Calculated properties

tetragonal Cd2 S1 Se1 (P4/mmm, #123), relaxed from P4/mmm; DFT (PBEsol); lattice constant a: 3.907 Å; lattice constant c: 5.528 Å; density: 6.609 g/cm³; mean distance to the nearest neighbour: 2.763 Å; shortest distance from Cd to another atom: 2.763 Å
monoclinic Al1 Ga1 In3 Sb5 (Cm, #8); DFT (PBE); lattice constant a: 15.16 Å; lattice constant b: 4.583 Å; lattice constant c: 11.19 Å; density: 5.156 g/cm³; mean distance to the nearest neighbour: 2.747 Å; β of the conventional cell: 119.6 °
Mo1 Se4 W1, two-dimensional structure; DFT (PBEsol); lattice constant a: 3.267 Å; lattice constant b: 5.660 Å; mean distance to the nearest neighbour: 2.517 Å; height between the outermost atoms: 3.338 Å; shortest distance from W to its first shell of neighbours: 2.517 Å; longest distance from W to its first shell of neighbours: 2.522 Å
trigonal Pb3 S1 Se2 (P-3m1, #164); DFT (PBEsol); lattice constant a: 4.266 Å; lattice constant c: 10.46 Å; density: 8.179 g/cm³; mean distance to the nearest neighbour: 3.004 Å
GaAl3N4 (Cm), -1% biaxial strain in the (001) plane; DFT (PBEsol); lattice constant a: 11.33 Å; lattice constant b: 3.099 Å; lattice constant c: 5.433 Å; density: 4.066 g/cm³; mean distance to the nearest neighbour: 1.889 Å; shortest distance from Ga to its first shell of neighbours: 1.925 Å
monoclinic In6 Sn1 (C2/m, #12), -0.75% (001) biaxial strain; DFT (PBEsol); lattice constant a: 22.31 Å; lattice constant b: 4.925 Å; lattice constant c: 3.258 Å; density: 7.512 g/cm³; mean distance to the nearest neighbour: 3.176 Å; shortest distance from Sn to its first shell of neighbours: 3.216 Å
Fe (I4/mmm), -1% biaxial strain in the (001) plane; DFT (PBE); lattice constant a: 2.395 Å; lattice constant c: 3.710 Å; density: 8.720 g/cm³; mean distance to the nearest neighbour: 2.395 Å; shortest distance from Fe to its first shell of neighbours: 2.395 Å; longest distance from Fe to its first shell of neighbours: 2.511 Å; vs measured: unstrained Fe (cubic): density = 7.87 g/cm³
trigonal N2 Ta1 V1 (P3m1, #156); DFT (r2SCAN); lattice constant a: 3.533 Å; lattice constant c: 12.64 Å; density: 9.474 g/cm³; mean distance to the nearest neighbour: 2.013 Å; shortest distance from V to its first shell of neighbours: 1.948 Å; longest distance from V to its first shell of neighbours: 2.162 Å
lanarkite-type Pb2MoO5, -2% strain applied along the [010] axis; DFT (r2SCAN); lattice constant a: 14.36 Å; lattice constant b: 5.705 Å; lattice constant c: 7.372 Å; density: 7.069 g/cm³; mean distance to the nearest neighbour: 1.973 Å; shortest distance from O to its first shell of neighbours: 1.765 Å; vs measured: Pb2MoO5 (C2/m): a = 14.222, b = 5.785, c = 7.326 Å (single crystal, single-crystal X-ray diffraction, on the paper's own axes); unstrained Pb2MoO5 (C2/m): density = 7.1 g/cm³ (single crystal)
orthorhombic Co1 Pt1 Ru1 Si6 (Imm2, #44); DFT (PBE); lattice constant a: 3.877 Å; lattice constant b: 5.926 Å; lattice constant c: 11.52 Å; density: 6.572 g/cm³; mean distance to the nearest neighbour: 2.360 Å; shortest distance from Ru to its first shell of neighbours: 2.443 Å
orthorhombic Mn1 O4 Pb1 Sr1 (P2_12_12_1, #19); PBE+U; lattice constant a: 6.072 Å; lattice constant b: 7.302 Å; lattice constant c: 10.28 Å
orthorhombic Ge1 O6 Si2 (C222, #21); DFT (r2SCAN); lattice constant a: 5.118 Å; lattice constant b: 9.016 Å; lattice constant c: 5.650 Å; density: 2.864 g/cm³; mean distance to the nearest neighbour: 1.622 Å; shortest distance from Si to its first shell of neighbours: 1.606 Å
cubic Al1 C1 La3 (Pm-3m, #221); DFT (PBE); lattice constant a: 5.202 Å; density: 5.374 g/cm³; mean distance to the nearest neighbour: 2.817 Å
β-MnO2, +1.2% (001) biaxial strain; DFT (PBEsol); lattice constant a: 4.423 Å; lattice constant c: 2.805 Å; density: 5.261 g/cm³; mean distance to the nearest neighbour: 1.867 Å; shortest distance from O to its first shell of neighbours: 1.867 Å; longest distance from O to its first shell of neighbours: 1.896 Å; vs measured: unstrained MnO2 (pyrolusite, P42/mnm): a = 4.388, c = 2.865 Å (298 K, X-ray diffraction); unstrained MnO2 (rutile, P42/mnm): density = 5.026 g/cm³
As1 Fe2 I1, two-dimensional structure; DFT (PBEsol); lattice constant a: 3.532 Å; mean distance to the nearest neighbour: 2.469 Å; height between the outermost atoms: 3.629 Å
monoclinic Co1 Ni1 Si4 (C2/m, #12); DFT-LDA; lattice constant a: 12.45 Å; lattice constant b: 3.751 Å; lattice constant c: 6.501 Å; density: 5.113 g/cm³; mean distance to the nearest neighbour: 2.281 Å; β of the conventional cell: 100.1 °
monoclinic C2 Hf3 N2 Zr1 (C2/m, #12), +1.2% (001) biaxial strain; DFT (PBE); lattice constant a: 10.94 Å; lattice constant b: 3.300 Å; lattice constant c: 5.612 Å; density: 11.30 g/cm³; mean distance to the nearest neighbour: 2.290 Å; shortest distance from Zr to its first shell of neighbours: 2.322 Å
hexagonal C2 Si1 Ti1 (P6_3mc, #186), 8 GPa; DFT (PBE); lattice constant a: 3.199 Å; lattice constant c: 10.23 Å; density: 3.662 g/cm³; mean distance to the nearest neighbour: 1.900 Å; shortest distance from C to its first shell of neighbours: 1.862 Å; longest distance from C to its first shell of neighbours: 2.089 Å
tetragonal I6 Li1 Na1 O16 (P-4, #81), 10 GPa; DFT (PBE); lattice constant a: 7.471 Å; lattice constant c: 5.469 Å; density: 5.698 g/cm³; mean distance to the nearest neighbour: 1.902 Å; shortest distance from Na to its first shell of neighbours: 2.196 Å; longest distance from Na to its first shell of neighbours: 2.196 Å
monoclinic Pt1 Si4 Ti2 V1 (Pm, #6), 4 GPa; DFT (PBEsol); lattice constant a: 4.662 Å; lattice constant b: 3.623 Å; lattice constant c: 6.681 Å; density: 6.762 g/cm³; mean distance to the nearest neighbour: 2.438 Å
monoclinic Ge1 O8 Pb7 (Cm, #8), +2% (001) biaxial strain; rev-vdW-DF2; lattice constant a: 5.197 Å; lattice constant b: 5.030 Å; lattice constant c: 23.18 Å; density: 9.047 g/cm³; mean distance to the nearest neighbour: 2.184 Å; shortest distance from Ge to its first shell of neighbours: 1.880 Å
rhombohedral C5 W1 Zr4 (R-3m, #166); DFT (PBEsol); lattice constant a: 3.249 Å; lattice constant c: 39.85 Å; density: 8.323 g/cm³; mean distance to the nearest neighbour: 2.282 Å
orthorhombic Nb1 O10 Ta3 (Pmm2, #25), +1% (100) biaxial strain; DFT (PBE); lattice constant a: 3.850 Å; lattice constant b: 7.495 Å; lattice constant c: 6.297 Å; density: 7.271 g/cm³; mean distance to the nearest neighbour: 1.943 Å; shortest distance from Nb to its first shell of neighbours: 1.908 Å
hexagonal InN; DFT (PBEsol); lattice constant a: 3.537 Å; lattice constant c: 5.714 Å; density: 6.911 g/cm³; mean distance to the nearest neighbour: 2.156 Å; shortest distance from In to its first shell of neighbours: 2.156 Å; longest distance from In to its first shell of neighbours: 2.165 Å; vs measured: a = 3.545, c = 5.703 Å (wurtzite, 298 K), density = 6.88 g/cm³ (wurtzite, 300 K)
hexagonal In1 Mn4 O8 (P6_3mc, #186); PBE+U; lattice constant a: 6.031 Å; lattice constant c: 9.693 Å
tetragonal As1 Fe2 Pd1 (I-4, #82); DFT (PBE); lattice constant a: 9.840 Å; lattice constant c: 4.571 Å
orthorhombic Co2 F6 Pd1 (Cmce, #64); PBE+U; lattice constant a: 15.47 Å; lattice constant b: 5.814 Å; lattice constant c: 5.006 Å
monoclinic C8 Nb1 Ta7 (C2/m, #12), -1% (001) biaxial strain; DFT (PBE); lattice constant a: 20.57 Å; lattice constant b: 3.131 Å; lattice constant c: 5.519 Å; density: 13.65 g/cm³; mean distance to the nearest neighbour: 2.222 Å; shortest distance from Nb to its first shell of neighbours: 2.237 Å
tetragonal Gd4 Hf1 Sb9 (P4/n, #85); PBE+U; lattice constant a: 9.320 Å; lattice constant c: 9.191 Å
perovskite GdScO3, -1% (001) biaxial strain; DFT (PBE); lattice constant a: 5.726 Å; lattice constant b: 7.945 Å; lattice constant c: 5.561 Å; density: 6.570 g/cm³; mean distance to the nearest neighbour: 2.138 Å; shortest distance from Sc to its first shell of neighbours: 2.098 Å; vs measured: GdScO3 (orthorhombic perovskite, Pnma): a = 5.745, b = 7.931, c = 5.481 Å (Pnma setting, powder X-ray diffraction, on the paper's own axes); unstrained GdScO3 (perovskite, Pnma): density = 6.638 g/cm³ (from unit-cell volume)
trigonal C3 Nb2 Ta1 (P-3m1, #164), -1.6% (0001) biaxial strain; DFT (PBE); lattice constant a: 3.114 Å; lattice constant c: 7.848 Å; density: 10.15 g/cm³; mean distance to the nearest neighbour: 2.218 Å; shortest distance from Nb to its first shell of neighbours: 2.219 Å; longest distance from Nb to its first shell of neighbours: 2.234 Å
In3GaAl2Sb6 (P3m1), -1% biaxial strain in the (11-20) plane; DFT (PBEsol); lattice constant a: 4.444 Å; lattice constant c: 21.67 Å; density: 5.323 g/cm³; mean distance to the nearest neighbour: 2.690 Å; shortest distance from Al to its first shell of neighbours: 2.639 Å; longest distance from Al to its first shell of neighbours: 2.704 Å